Formula; Space group; System; Method; Result; lab value
Cs2AgNdCl6; Fm-3m; (110) surface; r²SCAN+rVV10; surface energy per unit area 0.3 J/m2; -
Ni2FeSbO6; R3; -; HSE06; V/N 10 A^3/atom; -
Lu4Pd3(107); I4/mmm; -; r²SCAN+rVV10; surface energy per unit area 1.4 J/m2; -
CaAl2Si2-type BaCd2As2; -; -; r²SCAN+rVV10; V/N 27 A^3/atom; -
W3Pt3C2(0001); P-6m2; -; r2SCAN; surface energy per unit area 1.7 J/m2; -
NaLuP2S6; C2; -; r²SCAN+rVV10; E_form -1.0 eV per atom; -
CsCu2NbSe2S2; Ama2; -; r²SCAN+rVV10; magnetization M 0.0 μB per atom; -
Mg2CdZn2Se5; Imm2; -; HSEsol; magnetization M 0.0 μB per atom; -
LiAg2GaF6; P2_1/c; -; HSE06; calculated band gap Eg 4.2 eV; -
BeAl2C2; R3m; -; r2SCAN; V/N 10 A^3/atom; -
infinite-layer SrFeO2; P4/mmm; -; r²SCAN+U; "largest atomic magnetic moment 3.38 μ_B; magnetization 0.00 T; E(lowest non-FM order) − E(FM) -130 meV per magnetic atom"; ordered moment = 3.6 μB (for Fe, 10 K, neutron powder diffraction)
Ba2BiI; C2/c; -; r²SCAN+rVV10; "ρ_calc 5.54 g/cc; energy relative to the most stable decomposition products -19 meV atom⁻¹; cohesive energy of the solid 3.70 eV per atom"; -